Within PBE+D3(BJ), MoWSeTe3 (space group Pm) (+1% (001) biaxial strain) is found to have a DOS near EF (about ±0.4 eV) of 0.339 states/eV per atom, an E(ε) − E(0) of 2.168 meV atom⁻¹ and a mean biaxial stress (tension positive) of 1.570 GPa.
Within SCAN, gallium aluminum arsenide (GaAlAs2) (space group P3m1) (remark: without LO-TO splitting) is found to have a highest-frequency Γ mode without LO–TO splitting of 366 cm^-1.
SnCdSeTe (space group Pm) (on the lattice of SnGeSeTe) was studied in DFT (LDA) (remark: doubtful), where its DOS near EF (about ±0.2 eV) equals 0.220 states/eV per atom and its mean Fermi speed equals 6.360 10⁵ m/s.
HfSiC2 (space group P3m1) (-1% biaxial strain in the (11-20) plane) was studied in DFT-HSE06, where its calculated minimum vertical band gap equals 1.635 eV.
Within DFT-PBE, α-magnesium dihydride (space group P42/mnm) is found to have a unit cell dimension a of 4.518 angstrom, a unit-cell parameter c of 3.014 angstrom, a density ρ of 1.421 g/cm^3, an average distance from each atom to its closest neighbor of 1.945 angstrom, a min. Mg–1NN distance of 1.945 angstrom and a longest Mg bond length in the first coordination shell of 1.958 angstrom. In experiments on it, a = 4.503, c = 3.012 Å (α, rutile type) and the density is 1.45 g/cm³.
Within MACE-MPA-0 (machine-learned potential), NaGa4 (space group I4/mmm) (-1.2% biaxial strain in the (001) plane) is found to have a volume per atom of 21 Å³ per atom. In experiments on unstrained NaGa4 (I4/mmm), the volume is 20.17 Å³/atom (diffraction).
vanadium gallium silicide (V6GaSi) (space group Pm-3) (+3% (001) biaxial strain) was studied in AM05, where its DOS near EF (about ±0.2 eV) equals 1.532 states/eV per atom and its largest single-site spin moment (m_max) equals 0.000 μ_B.
Within DFT-PBE, Al2NP (space group P3m1) (at 5 GPa) is found to have a calculated band gap of 0.0 eV.
ScGe2SbS5 (space group P3m1) (+2% (0001) biaxial strain) was studied in PBE+D2, where its calculated band gap equals 0.8 eV.
Within PBE0, barium calcium hafnium oxide (BaCaHf2O6) (space group Pmm2) (pressurized to 4 GPa) is found to have a calculated band gap of 6.1 eV.
Within DFT-PBE, lutetium cobalt antimonide (Lu3Co3Sb4) (space group I-43d) is found to have a unit cell dimension a of 9.381 angstrom.
Within MACE-MPA-0 (machine-learned potential), MgCd5S3Se3 (space group P3m1) is found to have a lowest optical-branch frequency at the BZ center (negative for an imaginary mode) of 22.25 cm^-1.
Within PW91, lead hafnium titanium oxide (Pb2HfTiO6) (space group Amm2) is found to have a formation energy from the elements of -2.5 eV/atom.
KHSO4 (space group P21/c) was studied in HSE06@PBE, where its calculated minimum vertical band gap equals 7.543 eV.
Within DFT-PBE, tantalum tungsten nitride (TaW2N3) (space group R32) is found to have a volume per atom of 11 Å³ per atom.
Within WC, intermetallic CoCu (space group P-6m2) (-2.4% biaxial strain parallel to (11-20), zero out-of-plane strain) is found to have a DOS near EF (about ±0.2 eV) of 0.927 states/eV per atom, a mean Fermi speed of 3.412 10⁵ m/s, a spin polarisation in the vicinity of the Fermi level of -64.04 % and a largest single-site spin moment (m_max) of 1.572 μ_B.
TiBr4 (space group C2/c) (+1.2% biaxial strain in the (001) plane) was studied in r2SCAN+D3(BJ) (remark: doubtful), where its harmonic mean of the directional hole effective masses equals 1.040 m₀.
Sr2ZrNbO6 (space group P4/mmm) was studied in PBE+U, where its DOS near EF (about ±0.2 eV) equals 0.230 states/eV per atom.
Within DFT-r2SCAN, TaNb2VC2 (space group Cm) is found to have a formation energy from the elements of -0.6 eV/atom.
PbCdSeTe (space group R3m) (at 4 GPa) was studied in PET-OMat-S (machine-learned potential), where its lowest optical-branch frequency at the BZ center (negative for an imaginary mode) equals 66.49 cm^-1.
Within WC, intermetallic PtCu4 (space group R-3m) (+1.5% biaxial strain parallel to (0001), zero out-of-plane strain) is found to have a DOS near EF (about ±0.2 eV) of 0.338 states/eV per atom, an E(ε) − E(0) of 7.900 meV atom⁻¹ and a mean biaxial stress (tension positive) of 6.321 GPa.
Within DFT-PBEsol, 2H-copper scandium oxide (remark: without LO-TO splitting) is found to have a highest-frequency Γ mode without LO–TO splitting of 740 cm^-1.
Within DFT (LDA), elemental tin (space group I4/mmm) is found to have a bulk modulus B of 42 GPa. When Sn (I41/amd) is measured, the bulk modulus is 52.9 GPa.
B2 NiAl (space group Pm-3m) was studied in DFT-PBEsol, where its DOS near EF (about ±0.2 eV) equals 0.411 states/eV per atom, its mean Fermi speed equals 7.405 10⁵ m/s, its shear modulus (VRH average) equals 79.06 GPa, its polycrystalline Young's modulus (Hill) equals 205.8 GPa, its single-crystal elastic constant C11 equals 224.0 GPa and its single-crystal elastic constant C12 equals 147.8 GPa. Measurements on NiAl (Pm-3m) find a shear modulus of 71.5 GPa (polycrystal, 295 K), a Young's modulus of 188 GPa, a C11 of 211.5 GPa (single crystal) and a C12 of 143 GPa (B2, single crystal, 298 K).
Within DFT-PBEsol, a sheet of Pt3TeS2Se3 (+2% biaxial strain in its plane) is found to have a calculated minimum vertical band gap of 1.332 eV.
Within PET-OMat-S (machine-learned potential), PtCoNiSi6 (space group Imm2) (remark: without LO-TO splitting) is found to have a highest-frequency Γ mode without LO–TO splitting of 402 cm^-1.
Within DFT-PBE, FeTi2S3Se (space group Cm) (remark: doubtful: it includes the strain energy of another functional's geometry) is found to have a formation energy from the elements of -1.1 eV/atom.
Within DFT-PBE, gold cadmium aluminum arsenide (Au3Cd3AlAs) (space group Pmm2) is found to have a DOS near EF (about ±0.2 eV) of 0.288 states/eV per atom.
Within PET-OMat-S (machine-learned potential), tantalum niobium vanadium nitride (Ta3NbV2N6) (space group P321) (-1.6% (0001) biaxial strain) is found to have a volume per atom of 11 Å³ per atom.
GaCuSSe (space group Ama2) was studied in DFT-PBE, where its relative energy E_rel (reference: I212121 ordering) equals 39.76 meV atom⁻¹.
Within SevenNet-0 (machine-learned potential), GaAlBi2 (space group P-4m2) (+3% shear strain between [100] and [001]) is found to have a lowest optical-branch frequency at the BZ center (negative for an imaginary mode) of 47.47 cm^-1.
Sb2RuFeO6 (space group Pmm2) was studied in DFT-PBEsol (remark: doubtful), where its density ρ equals 6.468 g/cm^3, its average distance from each atom to its closest neighbor equals 1.952 angstrom, its unit cell dimension a equals 3.674 angstrom, its b equals 7.459 angstrom, its unit-cell parameter c equals 4.651 angstrom and its mean distance between the antimony site and the 8 closest atoms equals 2.494 angstrom.